DFT results

Within r2SCAN, Eu(SeO3)Cl (space group Pnma) is found to have a net magnetic moment of 0.00 μB per atom.
Experiment gives BaRuO3 (3C cubic perovskite, Pm-3m) a saturation moment per atom of 0.16 μB. barium ruthenate (space group P3m1, no. 156) was studied in r2SCAN, where its net magnetic moment equals 0.00 μB per atom.
Lu₂FeS₄ (space group Fd-3m, no. 227) was studied in r2SCAN, where its net magnetic moment equals 0.00 μB per atom.
Within r2SCAN, CaCrTeO₆ (space group P-31c, no. 163) is found to have a net magnetic moment of 0.00 μB per atom.
barium hexafluororhodate(IV) (space group Fm-3m, no. 225) was studied in r2SCAN, where its net magnetic moment equals 0.00 μB per atom.
europium thiosilicate (space group P2₁/m, no. 11) was studied in r2SCAN, where its net magnetic moment equals 2.00 μB per atom.
Within r2SCAN, LaFe₂P₂ (space group I4/mmm, no. 139) is found to have a net magnetic moment of 0.00 μB per atom.
SrRu₃O₁₂ (space group R3c, no. 161) was studied in r2SCAN, where its net magnetic moment equals 0.12 μB per atom.
Sc5Cl8 (space group C2/m) was studied in r2SCAN+rVV10, where its net magnetic moment equals 0.00 μB per atom.
Within r2SCAN+U, GaVF₆ (space group R-3, no. 148) is found to have a net magnetic moment of 0.25 μB per atom.
Ag₆ZrF₁₂ (space group R-3, no. 148) was studied in r2SCAN, where its net magnetic moment equals 0.11 μB per atom.
Within r2SCAN+U, GaCrO₃ (space group C2/c, no. 15) is found to have a net magnetic moment of 0.00 μB per atom.
trivanadium heptoxide (space group C2/c, no. 15) was studied in r2SCAN+U, where its net magnetic moment equals 0.10 μB per atom.
Experimentally, YMnO3 (hexagonal, P63cm) has a saturation moment per atom of 0.04 μB (in a saturating field, average per Mn over oxygen-deficient strained film on Al2O3 with coexisting ferromagnetic and antiferromagnetic regions, SQUID magnetometry). orthorhombic yttrium manganite (space group Pnma, no. 62) was studied in r2SCAN+U, where its net magnetic moment equals 0.80 μB per atom.
AuIrF₆ (space group P-1, no. 2) was studied in r2SCAN+rVV10, where its net magnetic moment equals 0.25 μB per atom.
EuCu₄As₂ (space group R-3m, no. 166) was studied in r2SCAN, where its net magnetic moment equals 0.98 μB per atom.
VSe4 (space group C2/c) was studied in r2SCAN+rVV10, where its net magnetic moment equals 0.00 μB per atom.
Within r2SCAN, Ti6NiBi2 (space group P-62m) is found to have a net magnetic moment of 0.00 μB per atom.
NiV₂Se₄ (space group C2/m, no. 12) was studied in r2SCAN, where its net magnetic moment equals 0.00 μB per atom.
Ag₂Ru₂O₇ (space group C2/m, no. 12) was studied in r2SCAN, where its net magnetic moment equals 0.00 μB per atom.
Within r2SCAN, KCu₂H₃Se₂O₁₀ (space group C2/m, no. 12) is found to have a net magnetic moment of 0.11 μB per atom.
Within r2SCAN, Sr₆MgRu₂O₁₂ (space group C2/m, no. 12) is found to have a net magnetic moment of 0.00 μB per atom.
Within r2SCAN+U, K2FeP2O7 (space group P-421m) is found to have a net magnetic moment of 0.00 μB per atom.
Ta2MoSeS5 (space group Cm) was studied in r2SCAN+rVV10, where its net magnetic moment equals 0.00 μB per atom.
CuNiF₄ (space group P2₁/c, no. 14) was studied in r2SCAN+U, where its net magnetic moment equals 0.00 μB per atom.
tolbachite (copper(II) chloride) (space group C2/m, no. 12) was studied in r2SCAN+rVV10, where its net magnetic moment equals 0.00 μB per atom.
Within r2SCAN+U, diuranium oxide phosphate (space group Cmce, no. 64) is found to have a net magnetic moment of 0.00 μB per atom.
Mn(BF₄)F (space group C2/c, no. 15) was studied in r2SCAN+U, where its net magnetic moment equals 0.00 μB per atom.
Within r2SCAN+U, Tl₃VF₆ (space group R-3m, no. 166) is found to have a net magnetic moment of 0.20 μB per atom.
CoAl₂Cr₃S₈ (space group R3m, no. 160) was studied in r2SCAN, where its net magnetic moment equals 0.00 μB per atom.
Within r2SCAN+U, SrNiSi₂O₆ (space group C2/c, no. 15) is found to have a net magnetic moment of 0.00 μB per atom.
Within r2SCAN, Bi6RuO12 (space group P-1) is found to have a net magnetic moment of 0.00 μB per atom.